Calculated properties

MgNi3Si2 (P63/mmc) by DFT-r2SCAN => atomic volume 12 Å3/atom
BiSc17Ir6O36 (P1) by r2SCANh => computed E_gap with SO coupling 2.96 eV, ρ_calc 6.32 g/cm³, energy relative to the most stable decomposition products 66 meV per atom
(112) intermetallic CaPtIn2 surface (Cmcm, no. 63) by DFT-r2SCAN => vacuum work function 3.9 eV
Sc32CrSb31 (Im-3m) by DFT-r2SCAN => net magnetic moment μ 0.2 μB/atom
In2Ag2TeSe3 (C2, no. 5) by r2SCAN+rVV10 => atomic volume 29 Å3/atom
(0001) BiBa2SbO6 surface (R-3, no. 148) by DFT-r2SCAN (remark: perhaps lowered by a distortion) => surface energy per unit area 0.8 J/m^2
Sc7ZrMo12O48 (P1) by DFT-r2SCAN => ΔEf -2.7 eV/atom
alpha-NaFeO2-type HfSrN2 by DFT-HSE06 => computed band gap 1.2 eV
Pd7Ge (palladium germanide) (Fm-3m, no. 225), (111)-oriented surface by RPBE => surface energy per unit area 1.0 J/m^2
Y2MgS4 (yttrium magnesium sulfide) (Pnma, no. 62) by an estimate of Ce³⁺'s light (PBEsol ΔSCF and a learned potential's force constants) => estimated Ce³⁺ Stokes shift 0.29 eV, estimated spectral width of each of the two luminescence bands of trivalent cerium at 300 K 211 meV
cubic germanium(II) telluride (Fm-3m, no. 225) by rev-vdW-DF2 => atomic volume 27 Å3/atom [measured: volume = 26.81 Å³/atom (diffraction)]
Ac3Pt8In (R3m) by DFT-r2SCAN => modulus of rigidity (G) 36 GPa, Young's modulus (Y) 98 GPa
ZnInGaTe4 (I-4) by HSE06+D3 => net magnetic moment μ 0.0 μB/atom
hexagonal Gd2O3 (P-3m1), (0001) surface, on: cation by DFT-r2SCAN => adsorption energy for H2O bound to a cationic metal or metalloid centre -0.64 eV, adsorption energy for NH3 bound to a cationic metal or metalloid centre -0.66 eV, cation-site adsorption energy of H2O relative to that of NH3 0.02 eV
Bi2O2S (Pnnm) by DFT-HSE06 => computed direct gap Eg^dir 2.10 eV, ρ_calc 8.95 g/cm³, energy relative to the most stable decomposition products 0 meV per atom
(103) intermetallic TiWCu surface (P4/nmm, no. 129) by DFT-r2SCAN => surface energy per unit area 2.6 J/m^2
Ti2Li2Sb2O (I4/mmm, no. 139) by DFT-r2SCAN => bulk elastic modulus 59 GPa
CaMo2O4 (calcium molybdenum oxide) (I-4m2, no. 119) by r2SCANh => largest atomic magnetic moment 1.40 μB, magnetic polarization J 0.00 T
Ti2In2N (titanium indium nitride) (R-3m, no. 166), (0001)-oriented surface by PET-MAD => E_ads(H2O, molecular) (MLIP energies and geometries) -0.29 eV
ordered inverse spinel dizinc stannate (P4122, no. 91) by r2SCAN, at 300 K with vibrations => mean atomic volume at T = 300 K (r²SCAN, lattice vibrations included) 11.70 Å3/atom
LaYO4 (Cm, no. 8) by PBEsol's harmonic phonons, and in part a learned potential's expansion of a structure that it relaxed and DFT didn't => ΔEg(ZPR) -1153 meV, total band-gap renormalisation at 300 K including zero-point motion -1352 meV, dE_g/dT near 300 K -1.289 meV/K
(10-10) intermetallic HfTi3 surface (P63/mmc, no. 194) by DFT-PBEsol => surface energy per unit area 2.1 J/m^2
Ti2ZnGa3 (Cmmm), (151) surface by DFT-r2SCAN => vacuum work function 4.2 eV
Sb3Te2S2 (C2/m), (100) surface by r2SCAN+rVV10 (remark: perhaps lowered by a distortion) => surface energy per unit area 0.2 J/m^2
La2MgNiO6 (lanthanum magnesium nickel oxide) (C2/m, no. 12) by r2SCAN+U => ρ_calc 6.65 g/cm³, energy relative to the most stable decomposition products -8 meV per atom
ZrBe2 (P6/mmm), (10-11) surface by DFT-r2SCAN => surface energy per unit area 1.9 J/m^2
zircon-type terbium orthoarsenate by r2SCAN+rVV10 => ρ_calc 6.29 g/cm³, energy relative to the most stable decomposition products 11 meV per atom
inverse trirutile Mn2TeO6 (P42/mnm, no. 136) by DFT-r2SCAN => ρ_calc 5.69 g/cm³, energy relative to the most stable decomposition products 48 meV per atom, cohesive energy per atom 4.52 eV/atom [measured: density = 5.69 g/cm³ (trirutile, powder, 293 K, pycnometry)]
LiSbSe2 (C2/c, no. 15) by DFT-HSE06 (remark: without spin-orbit coupling) => computed band gap 0.1 eV
Mn21O40 (P1) by r2SCAN+U => atomic volume 11 Å3/atom
Co6GeSi (P4/mmm, no. 123) by DFT-r2SCAN => bulk elastic modulus 213 GPa
(11-21) intermetallic MnBe2 surface (P63/mmc, no. 194) by DFT-r2SCAN => surface energy per unit area 2.8 J/m^2